CsCl-type IrY | SevenNet-l3i5 (machine-learned potential) | volume 20.3 Å³/atom [observed: volume = 19.65 Å³/atom (diffraction)]
CaFeO8S2 [C2/m] | r²SCAN | formation energy -1.92 eV/atom